compound; symmetry; method; remark; result; experiment
Sr5La3Ru4Ta4O24; P1, triclinic; DFT (r2SCAN); the magnetic order is undecided; "largest atomic moment 0.18 μB; magnetisation 0.02 T; size of the spin polarisation at Fermi level 97 %; lead of parallel spins over the best other order 0.0 meV per magnetic atom"; -
TcPt4; I4/m, tetragonal; DFT (r2SCAN); -; "largest atomic moment 0.69 μB; magnetisation 0.00 T; size of the spin polarisation at Fermi level 0.00 %; lead of parallel spins over the best other order -9.9 meV per magnetic atom"; -
SrLa3Sb2; P4/nmm; r2SCAN+rVV10; the magnetic order is undecided; "largest atomic moment 0.28 μB; magnetisation 0.09 T; size of the spin polarisation at Fermi level 21 %; lead of parallel spins over the best other order 0.0 meV per magnetic atom"; -
Li2NiMn3O8; P4332; DFT (r2SCAN); -; "largest atomic moment 2.50 μB; magnetisation 0.60 T; lead of parallel spins over the best other order -35 meV per magnetic atom"; ordered moment = 2.8 μB (cation-ordered cubic spinel, for Mn, 5 K, neutron powder diffraction), saturation moment per atom = 0.4571 μB (cation-ordered cubic spinel, powder, 2 K, VSM magnetization isotherm)
TcIn15Al16Sb31Te; Cm; r2SCAN+rVV10; -; "largest atomic moment 3.14 μB; magnetisation 0.03 T"; -
Nb4CoGa; P4/nbm, tetragonal; DFT (r2SCAN); the magnetic order is undecided; "largest atomic moment 1.09 μB; magnetisation 0.12 T; size of the spin polarisation at Fermi level 4 %; lead of parallel spins over the best other order 4 meV per magnetic atom"; -
Co8AlTi3TcSi16O51; P1; r2SCAN+U+rVV10; the magnetic order is undecided; "largest atomic moment 2.57 μB; magnetisation 0.18 T; lead of parallel spins over the best other order -9 meV per magnetic atom"; -
Ta2NiCuAl2; C2/m, monoclinic; DFT (r2SCAN); the magnetic order is undecided; "largest atomic moment 0.22 μB; magnetisation 0.05 T; size of the spin polarisation at Fermi level 25 %; lead of parallel spins over the best other order 3 meV per magnetic atom"; -
FeVSi2O6; P21/c; r2SCAN+U; -; "largest atomic moment 3.37 μB; magnetisation 0.00 T; lead of parallel spins over the best other order -75 meV per magnetic atom"; -
cubic Ni4N; -; DFT (r2SCAN); the magnetic order is undecided; "largest atomic moment 1.00 μB; magnetisation 0.19 T; size of the spin polarisation at Fermi level 42 %; lead of parallel spins over the best other order -21 meV per magnetic atom"; -
gamma′-Ni3Al; Pm-3m; DFT (r2SCAN); -; "largest atomic moment 0.36 μB; magnetisation 0.24 T; size of the spin polarisation at Fermi level 60 %; lead of parallel spins over the best other order 27 meV per magnetic atom"; ordered moment = 0.075 μB (cubic Cu3Au type (L1_2), for Ni, magnetisation), saturation moment per atom = 0.0563 μB (magnetization measurement)
SrFeO3; R3m, rhombohedral; r2SCAN+U; the magnetic order is undecided; "largest atomic moment 3.72 μB; magnetisation 0.00 T; lead of parallel spins over the best other order -28 meV per magnetic atom"; "SrFeO3 (Pm-3m): saturation moment per atom = 0.7 μB (in a saturating field, 4 K, pulsed-field magnetization along [111]); SrFeO3 (perovskite, Pm-3m): ordered moment = 2.7 μB (for Fe, 77 K, helical spin structure)"
CrRhCl6; R3; r2SCAN+U+rVV10; -; "largest atomic moment 2.73 μB; magnetisation 0.20 T; lead of parallel spins over the best other order 0.5 meV per magnetic atom"; -
LiNiTi(PO4)2; P21/m; r2SCAN+U; -; "largest atomic moment 1.70 μB; magnetisation 0.00 T; lead of parallel spins over the best other order -18.6 meV per magnetic atom"; -
Fe5Rh4Al; Amm2; DFT (r2SCAN); -; "largest atomic moment 3.41 μB; magnetisation 1.65 T; size of the spin polarisation at Fermi level 34 %; lead of parallel spins over the best other order 38 meV per magnetic atom"; -
Mn2In2O7; Fd-3m; DFT (r2SCAN); -; "largest atomic moment 2.55 μB; magnetisation 0.61 T; lead of parallel spins over the best other order 9 meV per magnetic atom"; -